First-principles data

Compound; Symmetry; System; Theory; Mean atomic volume [A^3/atom]; measured
AuLi2; Immm; -; r²SCAN; 15.0; -
monoclinic C5FeO5; C2/c, monoclinic; at a pressure of 1 GPa; PET-OMat-S+D3(BJ) (machine-learned potential); 14.3; C5FeO5 (C2/c) at ambient pressure: volume = 16.01 Å³/atom (diffraction)
orthorhombic LaPdZn; Pnma, orthorhombic; -1% uniaxial deformation along [001]; HSE06; 21.9; -
trigonal ordered ReTiS1.5Te2.5; P3m1, trigonal; -; rVV10; 24.1; -
MnPt5; Amm2; -; PBEsol; 14.8; -
tetragonal PbGeAs2; I-42d, tetragonal; at a pressure of 1 GPa; r²SCAN; 25.8; -
rhombohedral In6AlN3As4; R3m, rhombohedral; -; PBEsol; 17.4; -
tetragonal LiAlSe2; I-42d, tetragonal; -; HSE06; 23.1; -
B2 CoGa; Pm-3m, cubic; -; SCAN; 11.4; volume = 11.98 Å³/atom (diffraction)
tetragonal Ca7Bi3O2; I4/mmm, tetragonal; +1.6% isotropic strain within the (001) plane; HSE06; 25.7; -
monoclinic C12H32N2Se9; C2, monoclinic; -; r2SCAN+D3(BJ); 12.7; -
cubic Cd6TiO8; Fm-3m, cubic; at a pressure of 4 GPa; HSE06; 13.2; -
rhombohedral UO2F2; R-3m, rhombohedral; -; r2SCAN+D3(BJ); 15.7; volume = 16.03 Å³/atom (diffraction)
cubic VFeCoGa; F-43m, cubic; -; PBEsol; 11.4; -
Nb2SbO7F; Cmmm; +3% biaxial strain in the (001) plane; r²SCAN; 12.7; -
tetragonal Mn2CuGa; P4/mmm, tetragonal; -; PBEsol; 12.4; -
monoclinic Pd7Al3; C2/m, monoclinic; -2.4% isotropic strain within the (010) plane; MEAM (force field); 13.5; -
SrRu2Se6; P-31m; -; MACE-MPA-0 (machine-learned potential); 23.8; -
trigonal Zr3STe5; P3m1, trigonal; -; r2SCAN+D3(BJ); 29.4; -
Mn6Ga2C; Fm-3m; -; PBEsol; 11.3; -
trigonal CdGeTeO6; P312, trigonal; -; SevenNet-l3i5 (machine-learned potential); 12.6; -
tetragonal RuIn3; P42/mnm, tetragonal; -; PBEsol; 22.1; -
ZnAlNO; Pmc21; -; HSE06; 11.1; -
rhombohedral La2SnBr2; R-3m, rhombohedral; +2% isotropic strain within the (0001) plane; r2SCAN+D3(BJ); 36.5; -